{"formula": "HfZr2S4Se2", "sg": "P3m1", "case": "Lu substituting for Hf, 1 in 4", "xc": "r2SCAN+D3(BJ)-ATM", "computed largest Eg near the Fermi energy [eV]": 0.520, "computed energy separation between the highest filled and lowest empty states [eV]": 0.000}
{"formula": "Na2NiO2", "sg": "Cmc21", "xc": "HSEsol", "computed largest Eg near the Fermi energy [eV]": 3.733, "computed energy separation between the highest filled and lowest empty states [eV]": 3.733}
{"formula": "Br1 Cu1 H6 N2", "sg": "C2/c, no. 15", "case": "Pb-for-Cu substitution, sublattice concentration 1/4", "xc": "r2SCAN+D3(BJ)", "computed largest Eg near the Fermi energy [eV]": 0.995, "computed energy separation between the highest filled and lowest empty states [eV]": 0.514}
{"formula": "Ga1 In1 N2", "sg": "Pm, no. 6", "case": "Sc-for-In substitution (site 2 of 3), sublattice concentration 1/6", "xc": "LDA", "computed largest Eg near the Fermi energy [eV]": 0.552, "computed energy separation between the highest filled and lowest empty states [eV]": 0.552, "measured": "In0.5Ga0.5N (alloy, wurtzite, P63mc): band gap = 1.75 eV (film, 295 K, optical absorption)"}
{"formula": "Cd4 S1 Se2 Te1", "sg": "Pma2, no. 28", "xc": "BLYP", "computed largest Eg near the Fermi energy [eV]": 0.489, "computed energy separation between the highest filled and lowest empty states [eV]": 0.489}
{"formula": "β-InSe", "xc": "optB86b-vdW", "computed largest Eg near the Fermi energy [eV]": 0.385, "computed energy separation between the highest filled and lowest empty states [eV]": 0.385, "measured": "band gap = 1.34 eV (single crystal, 17 K, optical absorption edge)"}
{"formula": "MgBiO3", "sg": "R-3", "case": "neutral Li interstitial, 70-atom cell", "xc": "r2SCAN+D3(BJ)-ATM", "remark": "doubtful: this method may have relaxed the cell to another structure than the given one", "computed largest Eg near the Fermi energy [eV]": 0.841}
{"formula": "Al1 I4 Na1", "sg": "I-4, no. 82", "case": "Si-for-Al substitution, sublattice concentration 1/8", "xc": "B1WC", "computed largest Eg near the Fermi energy [eV]": 2.262, "computed energy separation between the highest filled and lowest empty states [eV]": 1.148, "total spin moment per cell [μB]": 1, "max. atomic spin moment ms [μB]": 0.197}
{"formula": "Ca1 O8 S2 Sr1", "sg": "P-3m1, no. 164", "xc": "MS1", "computed largest Eg near the Fermi energy [eV]": 6.051, "computed energy separation between the highest filled and lowest empty states [eV]": 6.051}
{"formula": "BaAl2S2Se2", "sg": "Cccm", "case": "neutral Li interstitial, 42-atom cell", "xc": "HSE06", "computed largest Eg near the Fermi energy [eV]": 3.459, "computed energy separation between the highest filled and lowest empty states [eV]": 0.621, "total spin moment per cell [μB]": 1, "max. atomic spin moment ms [μB]": 0.102}
{"formula": "Cd3 Hg1 S5 Zn1", "sg": "P1, no. 1", "case": "neutral Cd vacancy (site 3 of 3), 30 atoms per supercell", "xc": "HSE06", "remark": "doubtful: the run may have ended in a false, metastable or unconverged electronic or spin state", "computed largest Eg near the Fermi energy [eV]": 1.833, "computed energy separation between the highest filled and lowest empty states [eV]": 0.000}
{"formula": "Mg2 Pb5 S5 Se2", "sg": "Cm, no. 8", "xc": "HSE06", "computed largest Eg near the Fermi energy [eV]": 0.620, "computed energy separation between the highest filled and lowest empty states [eV]": 0.620}